Simulation summary

Compound	Symmetry	Case	Method	Remark	Result	experimental value
CoNi3	R-3m	-	PBEsol	-	mean atomic volume 10.4 Å³ per atom	-
HfZrSe4	-	two-dimensional (2D) nanosheet, uniaxial strain εxx = +2%, x ∥ shortest lattice vector	LDA	-	strain energy 3.198 meV atom⁻¹; uniaxial stress (tension positive) 1.361 N/m	-
PtNi3GeSi3	Pm	+0.8% isotropic strain within the (001) plane	r²SCAN	-	calculated band-gap energy 0.00 eV	-
RhCo	P-6m2	+2% isotropic strain within the (0001) plane	MS2	-	calculated band-gap energy 0.00 eV	-
calcite-type vanadium(III) borate	-	-	HSEsol	-	highest spin magnetic moment among all atomic sites 1.576 Bohr magnetons	-
AlAsO4 (aluminum orthoarsenate)	I-4	-	PBE	-	mean atomic volume 16.6 Å³ per atom	AlAsO4 (P3121): volume = 13.68 Å³/atom (diffraction)
cubic sodium metatantalate	Pm-3m	under biaxial strain of +3% in the (001) plane, other dimensions fixed	PBEsol	doubtful	mh* (harmonic average over directions) 1.672 m₀	-
Co3Cd4	C2/m	-	PBE	-	density of states at the Fermi level 0.577 states/eV per atom; electron spin polarization in an energy window around EF -18.21 %; highest spin magnetic moment among all atomic sites 1.473 Bohr magnetons	-
TiCo3	I4/mmm	-	PBEsol	-	c-axis unscreened plasma energy 4.484 eV; direction-averaged resistivity scaling figure of merit (ρ0λ) 7.181 10⁻¹⁶ Ω m²; in-plane ρλ product 7.136 10⁻¹⁶ Ω m²; (ρλ)_c 7.273 10⁻¹⁶ Ω m²	-
RuIrSi4	P4/mmm	-	PET-OMat-S (machine-learned potential)	-	lowest q = 0 optical phonon frequency ν_opt (minus sign if imaginary) 110.5 1/cm	-
Sr2PtTeO6	I4/m	-	PW91	-	calculated lowest direct bandgap 0.195 eV	-
YNiO3 (yttrium nickelate)	R-3c	using the LaNiO3 cell parameters	PBE	-	near-Fermi-level density of states (DOS, window half-width ≈ 0.2 eV) 0.294 states/eV per atom; electron spin polarization in an energy window around EF -17.50 %; highest spin magnetic moment among all atomic sites 0.623 Bohr magnetons	unstrained YNiO3 (monoclinic distorted perovskite, insulating state, P21/c): ordered moment = 0.7 μB (powder, for Ni)
murashkoite (iron(III) phosphide)	-	-	WC	-	highest spin magnetic moment among all atomic sites 0.540 Bohr magnetons	ordered moment = 0.41 μB (MnP type, for Fe, double-helix order)
SnSSe	-	sheet	r²SCAN	doubtful	electron effective mass m* 0.35 m₀	-
Ru2Co3AgAl6	P-3m1	-	PBE	-	calculated band-gap energy 0.00 eV	-
ZnSnO3 (zinc tin trioxide)	R3m	-1.2% isotropic strain within the (0001) plane	rev-vdW-DF2	-	lowest q = 0 optical phonon frequency ν_opt (minus sign if imaginary) 112.2 1/cm	-
hexagonal cadmium monosulfide	-	-1.6% strain applied along the [11-20] axis	SevenNet-l3i5 (machine-learned potential)	-	mean atomic volume 26.1 Å³ per atom	unstrained CdS (P63mc): volume = 25.12 Å³/atom (diffraction)
lanthanum dititanate pyrochlore	-	+2% isotropic strain within the (001) plane	r²SCAN	-	mean atomic volume 13.2 Å³ per atom	unstrained La2Ti2O7 (P21): volume = 12.65 Å³/atom (diffraction)
Li2TaNbO6	R-3	+2% uniaxial strain along [1-100]	SCAN	doubtful	electron effective mass m* 0.64 m₀	-
RuPtNiSi6	P3m1	-	MACE-MPA-0 (machine-learned potential)	-	C44 23.16 GPa	-
Sn2GeSi5	Pm	-	LDA	-	calculated band-gap energy 0.00 eV	-
CsCuO2	Cmcm	+0.75% isotropic strain within the (001) plane	PBEsol	doubtful	εs 7.4	-
Ge2Al2S5	P-3m1	-	LDA	-	formation energy from the elements -0.79 eV/atom	-
Pb3Cd3STe5	Pmmm	-	SevenNet-0 (machine-learned potential)	-	lowest q = 0 optical phonon frequency ν_opt (minus sign if imaginary) -112.5 1/cm	-